Calculated properties

InGa5N4As2 [Cm], -1.5% uniaxial strain along [010]; DFT (PBEsol); calculated bandgap energy 0.00 eV
Zn2Ga3AlO8 [R-3m], -0.75% biaxial strain in the (0001) plane; PBE0@PBE; calculated bandgap energy 5.45 eV
SbFeO3 [P4mm]; rev-vdW-DF2; calculated bandgap energy 0.48 eV
GeSb2Se4 [I-4m2], at 8 GPa; DFT (PBEsol); calculated bandgap energy 0.00 eV
HfVSe4 [P2/m], +0.75% biaxial strain in the (100) plane; PBE+D3(BJ); calculated bandgap energy 0.00 eV
FeCoPtNi [Pmmm], +2% uniaxial strain along [010], other dimensions held; DFT-LDA; calculated bandgap energy 0.00 eV
W2S3Te [P3m1]; HSE06@PBE; calculated bandgap energy 1.02 eV
LuInN2 [P4/mmm]; r2SCAN meta-GGA (remark: doubtful: the gap is so narrow that the bands may be crossed or inverted); calculated bandgap energy 0.09 eV
Sb4S3Se3 [Pmc2_1], +2.4% uniaxial strain along [001]; HSE06@PBE (remark: doubtful: the step to a band edge, which was taken from another method's bands, may not hold here); calculated bandgap energy 1.32 eV [measured: Sb4S3Se3 (alloy, Pnma): band gap 1.33 eV (nanostructure, optical absorption)]
In3AlN4 [Pm]; GW (G0W0@PBEsol); calculated bandgap energy 0.94 eV
polar orthorhombic ZrO2; DFT (PBEsol); calculated bandgap energy 3.84 eV [measured: ZrO2 (P21/c): band gap 5.5 eV]
Li2Pd3SSe8 [R-3m]; r2SCAN meta-GGA; calculated bandgap energy 0.00 eV
KScSn2O6 [Amm2]; HSE03; calculated bandgap energy 2.66 eV
HfZrSn2Te8, 2D slab, -1.5% biaxial strain in its plane; r2SCAN meta-GGA; calculated bandgap energy 0.00 eV
W3MoO12 [Pmm2], +1.5% uniaxial strain along [010]; HSE06 hybrid DFT; calculated bandgap energy 1.44 eV
cubic SrTiO3, -4.5% biaxial strain in the (001) plane; WC; calculated bandgap energy 1.79 eV [measured: unstrained SrTiO3 (perovskite, Pm-3m): band gap 3.25 eV (indirect)]